Simulation summary

compound, system, theory, remark, calculated band gap [eV], observed
Ruddlesden-Popper Ba2PbO4 (001) surface, 19.9-Å-thick slab, HSE06@PBE, "doubtful: the step to a band edge, which was taken from another method's bands, may not hold here", 2.5, "Ba2PbO4 (I4/mmm): optical gap = 1.45 eV (from a Tauc plot, at an unstated temperature, by diffuse reflectance, on a powder)"